{"formula": "RuAl5", "sg": "Pmmm", "xc": "MACE-MPA-0 (machine-learned potential)", "bulk modulus K [GPa]": 125}
{"formula": "HgCu4", "sg": "I4/m", "xc": "DFT (PBEsol)", "remark": "without LO-TO splitting", "maximum zone-center phonon frequency (no LO-TO splitting) [1/cm]": 203}
{"formula": "rhombohedral LaFeO3", "xc": "r²SCAN+rVV10", "average DOS within approximately ±0.2 eV of the Fermi level [states/eV per atom]": 0.212, "spin polarization P close to the Fermi level [%]": -17.22, "maximum site-projected spin moment [Bohr magnetons]": 4.010, "experiment": "LaFeO3 (Pnma): ordered moment 3.77 μB (powder, for Fe, time-of-flight neutron diffraction)"}
{"formula": "ZnAl2SeTe3", "sg": "P1", "xc": "DFT (LDA)", "remark": "doubtful", "directionally averaged hole effective mass (harmonic mean) [m0]": 0.324}
{"formula": "Ga3InNAs3", "sg": "Amm2", "xc": "DFT (r2SCAN)", "volume per atom [Å³ per atom]": 21}
{"formula": "ST12 Ge", "xc": "AM05", "calculated VBM–CBM gap [eV]": 0.4}
{"formula": "ordered Zn0.4Cd0.6S0.2Se0.8", "sg": "Imm2", "case": "+1.5% (001) biaxial strain", "xc": "vdW-DF2", "wavenumber of the lowest-lying optical phonon at the Brillouin zone centre (negative if imaginary) [1/cm]": 34.36}
{"formula": "SiS2F5", "sg": "C2/m", "xc": "DFT (r2SCAN)", "average DOS within approximately ±0.2 eV of the Fermi level [states/eV per atom]": 0.152}